First-principles data

DFT-r2SCAN gives BaZnAsF (P4/nmm) (-1.6% uniaxial strain along [100]) a c of 9.630 Å, a ρ<sub>calc</sub> of 5.790 g/cc, an average nearest-neighbor distance of 2.590 Å, a shortest F–X distance (X in the first shell) of 2.622 Å, a longest F bond length in the first coordination shell of 2.634 Å and an average strain perpendicular to the loading direction of 0.433 %. In experiments on unstrained BaZnAsF (tetragonal ZrCuSiAs-type, P4/nmm), a = 4.238, c = 9.528 Å (300 K, powder XRD).
DFT-PBE predicts that ordered Ta<sub>0.5</sub>Nb<sub>0.5</sub>Co<sub>3</sub> (P4/mmm) (-2.4% biaxial strain in the (100) plane) has a c of 7.088 Å, a ρ<sub>calc</sub> of 11.16 g/cc, an average nearest-neighbor distance of 2.505 Å, a shortest Ta–X distance (X in the first shell) of 2.509 Å, a longest Ta bond length in the first coordination shell of 2.568 Å and a strain perpendicular to the (100) plane of 2.294 %.
DFT-PBEsol predicts that AgCuGa<sub>2</sub>Se<sub>4</sub> (I-4) (-0.75% uniaxial strain along [110]) has a c of 11.22 Å, a ρ<sub>calc</sub> of 5.698 g/cc, an average nearest-neighbor distance of 2.428 Å, a shortest Ga–X distance (X in the first shell) of 2.425 Å, a longest Ga bond length in the first coordination shell of 2.441 Å and an average strain perpendicular to the loading direction of 0.242 %.
rVV10 gives Hf<sub>2</sub>Si<sub>4</sub>C<sub>5</sub> (R-3m) (remark: doubtful) a c of 46.27 Å.
DFT-PBEsol predicts that trigonal LiNbO<sub>3</sub> (+2.4% biaxial strain in the (10-10) plane) has a c of 14.15 Å, a ρ<sub>calc</sub> of 4.521 g/cc, an average nearest-neighbor distance of 1.918 Å, a shortest O–X distance (X in the first shell) of 1.868 Å, a longest O bond length in the first coordination shell of 2.302 Å and a strain perpendicular to the (10-10) plane of -1.432 %. As measured, unstrained LiNbO3 (R3c) has a = 5.148, c = 13.863 Å (hexagonal axes). As measured, unstrained LiNbO3 (trigonal, R3c) has a density of 4.64 g/cm³ (X-ray density).
rev-vdW-DF2 gives SnSb2Te4 (R-3m) (-2.4% uniaxial strain along [11-20]) a c of 41.95 Å, a ρ<sub>calc</sub> of 6.395 g/cc, an average nearest-neighbor distance of 3.069 Å, a shortest Te–X distance (X in the first shell) of 3.013 Å, a longest Te bond length in the first coordination shell of 3.197 Å and an average strain perpendicular to the loading direction of 0.772 %. Experiment gives unstrained SnSb2Te4 (trigonal, R-3m) a = 4.296, c = 41.546 Å (XRD) and a density of 6.493 g/cm³ (calculated from lattice parameters).
DFT-PBE gives LuAl<sub>3</sub>O<sub>6</sub> (R3) (+1.6% uniaxial strain along [1-100]) a c of 13.36 Å, a ρ<sub>calc</sub> of 5.912 g/cc, an average nearest-neighbor distance of 1.915 Å, a shortest Al–X distance (X in the first shell) of 1.863 Å, a longest Al bond length in the first coordination shell of 2.046 Å and an average strain perpendicular to the loading direction of -0.463 %.
DFT-PBE predicts that LuGaAl<sub>2</sub>O<sub>6</sub> (R3) (+2.4% biaxial strain in the (10-10) plane) has a c of 14.12 Å, a ρ<sub>calc</sub> of 6.227 g/cc, an average nearest-neighbor distance of 1.932 Å, a shortest Al–X distance (X in the first shell) of 1.871 Å, a longest Al bond length in the first coordination shell of 2.083 Å and a strain perpendicular to the (10-10) plane of -1.662 %.
r²SCAN+rVV10 predicts that HfGeTi<sub>2</sub>O<sub>8</sub> (Pmm2) (-1% biaxial strain in the (001) plane) (remark: doubtful) has a c of 11.63 Å.
DFT (LDA) gives BiFeO<sub>3</sub> (R3c) (+1% biaxial strain in the (10-10) plane) a c of 13.19 Å, a ρ<sub>calc</sub> of 9.428 g/cc, an average nearest-neighbor distance of 1.998 Å, a shortest O–X distance (X in the first shell) of 1.901 Å, a longest O bond length in the first coordination shell of 1.956 Å and a strain perpendicular to the (10-10) plane of -0.984 %. In the lab, unstrained BiFeO3 (R3c) shows a density of 8.37 g/cm³. In the lab, unstrained BiFeO3 (R3c) shows a = 5.58, c = 13.857 Å (powder X-ray diffraction).
DFT-PBEsol predicts that hcp Tm (P6<sub>3</sub>/mmc) (-2% uniaxial strain along [11-20]) has a c of 5.766 Å, a ρ<sub>calc</sub> of 9.143 g/cc, an average nearest-neighbor distance of 3.449 Å, a shortest Tm–X distance (X in the first shell) of 3.449 Å, a longest Tm bond length in the first coordination shell of 3.538 Å and an average strain perpendicular to the loading direction of 0.664 %. Measurements on unstrained Tm (hexagonal, P63/mmc) find a density of 9.33 g/cm³ (293 K). Measurements on unstrained Tm (α, P63/mmc) find a = 3.538, c = 5.554 Å (298 K).
DFT-PBEsol gives BaSe<sub>3</sub> (P-42<sub>1</sub>m) (+1.5% uniaxial strain along [100]) a c of 4.122 Å, a ρ<sub>calc</sub> of 5.741 g/cc, an average nearest-neighbor distance of 2.629 Å, a shortest Ba–X distance (X in the first shell) of 3.311 Å, a longest Ba bond length in the first coordination shell of 4.122 Å and an average strain perpendicular to the loading direction of -0.525 %. In experiments on unstrained BaSe3 (BaS3 type, P-421m), the density is 5.52 g/cm³ (X-ray powder diffraction). In experiments on unstrained BaSe3 (P-421m), a = 7.287, c = 4.252 Å (single crystal, single-crystal X-ray diffraction).
DFT-PBEsol predicts that Cs<sub>2</sub>PbSnCl<sub>6</sub> (P4/m) (-3% uniaxial strain along [110]) has a c of 5.666 Å, a ρ<sub>calc</sub> of 4.052 g/cc, an average nearest-neighbor distance of 2.913 Å, a shortest Cl–X distance (X in the first shell) of 2.722 Å, a longest Cl bond length in the first coordination shell of 2.845 Å and an average strain perpendicular to the loading direction of 0.572 %.
PBE+D3(BJ) predicts that BiSb<sub>3</sub>Se<sub>6</sub> (R3m) (-1.5% biaxial strain in the (0001) plane) has a c of 57.18 Å, a ρ<sub>calc</sub> of 6.611 g/cc, an average nearest-neighbor distance of 2.837 Å, a shortest Sb–X distance (X in the first shell) of 2.791 Å, a longest Sb bond length in the first coordination shell of 2.970 Å and a strain perpendicular to the (0001) plane of 1.592 %.
DFT-PBEsol predicts that WGe2 (I4/mmm) (-0.5% biaxial strain in the (100) plane) has a c of 8.155 Å, a ρ<sub>calc</sub> of 12.28 g/cc, an average nearest-neighbor distance of 2.668 Å, a shortest W–X distance (X in the first shell) of 2.688 Å, a longest W bond length in the first coordination shell of 2.748 Å and a strain perpendicular to the (100) plane of 0.337 %. Experimentally, WGe2 (β, C11b MoSi2-type, I4/mmm) has a = 3.32, c = 8.192 Å (high-pressure synthesised phase). Experimentally, unstrained WGe2 (MoSi2 type, I4/mmm) has a density of 12.1 g/cm³ (X-ray density, Ge-rich limit of homogeneity range, X-ray powder diffraction).
DFT-PBEsol gives alpha-Hf (+0.75% biaxial strain in the (10-10) plane) a c of 5.027 Å, a ρ<sub>calc</sub> of 13.63 g/cc, an average nearest-neighbor distance of 3.105 Å, a shortest Hf–X distance (X in the first shell) of 3.105 Å, a longest Hf bond length in the first coordination shell of 3.180 Å and a strain perpendicular to the (10-10) plane of -0.522 %. As measured, unstrained Hf (hcp (A3), P63/mmc) has a = 3.188, c = 5.044 Å (293 K). As measured, unstrained Hf (hcp, P63/mmc) has a density of 13.3 g/cm³ (298 K).